Al3BN2Sb2 (space group P3m1, trigonal)
functional: MACE-MPA-0 (machine-learned potential)
ΔEf: -0.32 eV per atom

Li3Ba2SrP3 (space group R32, rhombohedral)
functional: PET-OMat-S+D3(BJ) (machine-learned potential)
bulk elastic modulus: 42 GPa

Ge2Sn (space group I-4m2, tetragonal)
functional: HSE12s
calculated bandgap energy: 0.00 eV

Tl3VS4 (space group I-43m, cubic)
functional: r2SCAN+SOC
atomic volume: 27.1 Å³/atom
measured: volume 26.41 Å³/atom (diffraction)

Ga7N3As4 (space group R3, rhombohedral)
functional: DFT (r2SCAN)
atomic volume: 17.0 Å³/atom

ScAl2N3 (space group Imm2, orthorhombic)
functional: PET-OMAD-S (machine-learned potential)
bulk elastic modulus: 175 GPa

NiCuAg3 (space group Cm, monoclinic)
functional: DFT (PBEsol)
atomic volume: 14.3 Å³/atom

CsRhSe2 (space group P-3m1, trigonal)
functional: DFT (PBEsol)
ΔEf: -0.70 eV per atom

Zn3S2Te (space group Imm2, orthorhombic)
functional: PET-OMAD-S (machine-learned potential)
lowest zone-centre optic mode frequency (negative when imaginary): 63.29 cm⁻¹
direction-averaged lattice contribution to the thermal conductivity at 300 K: 15.02 W m-1 K-1
average lattice thermal conductivity of the isotopically pure crystal at 300 K: 16.29 W m-1 K-1

InLuZn (space group P-62m, hexagonal), cell parameters taken from MgLuZn
functional: hybrid DFT (HSE06)
calculated bandgap energy: 0.00 eV

Er2Ni2Al (space group Immm, orthorhombic)
functional: HISS
DOS near EF (about ±0.2 eV): 0.428 states/eV per atom
spin polarization ratio near the Fermi energy: -1.46 %
maximum site-projected spin moment: 3.024 μ_B

In2PbGeI4Br2 (space group Cm, monoclinic)
functional: r2SCAN+rVV10
effective mass of electrons: 0.60 m_e

KSbTe2 (space group P4mm, tetragonal)
functional: PET-OMat-S (machine-learned potential)
atomic volume: 40.6 Å³/atom

Nb2W2C3 (space group R3m, rhombohedral)
functional: r2SCAN+rVV10+SOC
DOS near EF (about ±0.2 eV): 0.416 states/eV per atom

Ga3Al2BAs6 (space group P3m1, trigonal)
functional: PET-OMat-S (machine-learned potential)
ΔEf: -0.22 eV per atom

RhPt2Zn4 (space group I4/mmm, tetragonal)
functional: PET-OMat-S (machine-learned potential)
remark: doubtful: it relaxed to a cell whose proportions differ from the given one's by over 8%
ΔEf: -0.47 eV per atom

In4PTe3 (space group Pm-3m, cubic)
functional: hybrid DFT (HSE06)
remark: doubtful: it includes the strain energy of another functional's geometry
ΔEf: -0.18 eV per atom

Ti2TaN3 (space group Immm, orthorhombic)
functional: MS-B86bl
DOS near EF (about ±0.2 eV): 0.408 states/eV per atom

InAl3N4 (space group Pm), -2% biaxial strain in the (010) plane
functional: DFT (PBEsol)
atomic volume: 11.3 Å³/atom

SnTe (space group Pnma, orthorhombic), -2% isotropic strain within the (100) plane
functional: r2SCAN+rVV10
remark: without LO-TO splitting
highest-frequency Γ mode without LO–TO splitting: 143 cm⁻¹

InAl4P4As (space group R3m, rhombohedral)
functional: TASK
calculated smallest direct gap: 3.308 eV

CGeSi6 (space group R3m, rhombohedral)
functional: TASK
DOS near EF (about ±0.2 eV): 0.026 states/eV per atom

RuPtAl2 (space group P4/mmm, tetragonal)
functional: optPBE-vdW
remark: without LO-TO splitting
highest-frequency Γ mode without LO–TO splitting: 318 cm⁻¹

Sc3P2Se (space group Immm, orthorhombic)
functional: hybrid DFT (HSE06)
lowest zone-centre optic mode frequency (negative when imaginary): 128.8 cm⁻¹

BaMnGa2Ge (space group P4/mmm, tetragonal)
functional: WC
DOS near EF (about ±0.2 eV): 0.414 states/eV per atom
GH: 52.84 GPa
VRH-averaged elastic modulus E: 130.1 GPa
elastic constant C11: 202.8 GPa
elastic constant C12: 17.61 GPa
elastic constant C13: 16.29 GPa

Sc2AgP2O (space group C2/m, monoclinic)
functional: DFT (r2SCAN)
atomic volume: 16.3 Å³/atom

Ta2W2Cu (space group I4/mmm, tetragonal)
functional: DFT (PBEsol)
lowest zone-centre optic mode frequency (negative when imaginary): 101.0 cm⁻¹

B2PAs (space group I-42d)
functional: DFT (PBEsol)
lowest zone-centre optic mode frequency (negative when imaginary): 212.9 cm⁻¹

SnS2 (space group R-3m, rhombohedral), +4.5% uniaxial strain parallel to [1-100]
functional: HSE06+D3(BJ)
calculated smallest direct gap: 2.431 eV
E_strain: 16.73 meV per atom
applied uniaxial stress (σ > 0 for tension): 5.350 GPa
measured: unstrained SnS2 (CdI2 type (C6), P-3m1): smallest direct gap 2.88 eV (direct transition, optical absorption)

Mg2SiTe4 (space group I-42m, tetragonal)
functional: DFT (r2SCAN)
maximum phonon frequency at Γ (simulation cell): 364.9 cm⁻¹

LaAgOSe (space group P4/nmm, tetragonal), -2% uniaxial strain parallel to [001]
functional: hybrid DFT (HSE06)
calculated bandgap energy: 2.17 eV

AuCoP (space group F-43m, cubic)
functional: MACE-MPA-0 (machine-learned potential)
lowest zone-centre optic mode frequency (negative when imaginary): 141.3 cm⁻¹